Calculated properties

* Mo3VS2Se6 (Pm), -2.4% biaxial strain in the (001) plane: r²SCAN+D3(BJ) a 5.534 Å, b-axis lattice constant 3.190 Å, unit-cell parameter c 12.83 Å, ρ_calc 6.428 g/cm3, nearest-neighbor distance averaged over all atoms 2.445 Å, shortest V–neighbor distance in the first coordination shell 2.443 Å
* FePt2Pd (Pmmm, no. 47): PBEsol+SOC magnetic moment 0.91 Bohr magnetons per atom
* Sn2ZnO3 (P2_1/m, no. 11): vdW-DF-C09 (remark: doubtful: it includes the strain energy of another functional's geometry) E_form -1.33 eV/atom
* MgSc2SiN4 (I-42m, no. 121): mBJ directionally averaged hole effective mass (harmonic mean) 3.024 m_0
* Au2NiSn (P4/mmm, no. 123): DFT-PBEsol ρ_calc 13.96 g/cm3, nearest-neighbor distance averaged over all atoms 2.677 Å, a 3.516 Å, unit-cell parameter c 5.496 Å, mean distance between the nickel site and the 10 closest atoms 2.795 Å
* SnBr2 (Pnma, no. 62), uniaxial strain ε = -3% along [001]: DFT (LDA) (remark: doubtful) directionally averaged hole effective mass (harmonic mean) 0.565 m_0
* RbVS2 (R-3m, no. 166): PET-OMat-S (machine-learned potential) bulk elastic modulus 52 GPa
* PtPd3P (C2/m), +2% biaxial strain in the (001) plane: DFT-PBEsol cell volume per atom 15.2 Å³/atom
* Cs2PbF6 (Fm-3m, no. 225), fixed Cs2SnF6 cell: DFT-r2SCAN (remark: without LO-TO splitting) top zone-centre optical mode 506 1/cm
* Cr3AgO8 (C2/m, no. 12): DFT-HSE06 magnetic moment 0.25 Bohr magnetons per atom
* spinel Ni2GeO4, at 7.5 GPa: WC largest local spin magnetic moment μ_spin 1.571 Bohr magnetons; vs experiment: Ni2GeO4 (spinel, Fd-3m) at ambient pressure: ordered moment = 2.2 μB (for Ni, neutron diffraction)
* WPtGe (Pnma): DFT-PBEsol cell volume per atom 15.0 Å³/atom
* W2GaC (R-3m, no. 166), fixed Nb2GaC cell: MS2 calculated E_gap 0.00 eV
* Pb5Se4Te (P-3m1, no. 164): GW (G₀W₀@r²SCAN) calculated E_gap 1.22 eV
* Ni10Au2In3Bi (Pmmm, no. 47): DFT-PBEsol cell volume per atom 13.7 Å³/atom
* Pu2Rh2In (P4/mbm, no. 127), uniaxial strain ε = +0.8% along [100]: DFT-PBEsol magnetic moment 1.96 Bohr magnetons per atom
* Ag3Sn (P6_3/mmc, no. 194), biaxial ε∥ = +1.6%, (10-10) plane: PET-OMat-S (machine-learned potential) cell volume per atom 19.7 Å³/atom; vs experiment: unstrained Ag3Sn (Pmmn): volume = 18.49 Å³/atom (diffraction)
* CaNi5 (P6/mmm, no. 191), fixed GdNi5 cell: DFT-PBEsol nearest-neighbor distance averaged over all atoms 2.462 Å, mean distance between the calcium site and the 18 closest atoms 2.997 Å
* CaRhO (P4_2/mmc, no. 131): SevenNet-l3i5 (machine-learned potential) bulk elastic modulus 67 GPa
* Co3BiO8 (R-3m), at 20 GPa: revTPSS DOS within ~0.4 eV of EF 0.636 states/eV per atom, spin polarization around the Fermi energy -70.81 %, largest local spin magnetic moment μ_spin 0.495 Bohr magnetons
* Sc2S2Te (Immm, no. 71): DFT-PBEsol directionally averaged hole effective mass (harmonic mean) 0.247 m_0
* C13H10N4Te5 (C2, no. 5), biaxial ε∥ = +0.75%, (010) plane: HSE06+D3 calculated Eg^dir 2.084 eV
* BeTl2GeTe4 (Fmm2, no. 42): DFT-r2SCAN ρ_calc 6.849 g/cm3, nearest-neighbor distance averaged over all atoms 2.725 Å, a 12.04 Å, b-axis lattice constant 12.12 Å, unit-cell parameter c 19.96 Å
* Ti3MoAl2 (Cmmm, no. 65), biaxial ε∥ = -1.5%, (100) plane: DFT-r2SCAN maximum first-shell Mo–neighbour separation r_max 2.722 Å, (100) out-of-plane strain 0.917 %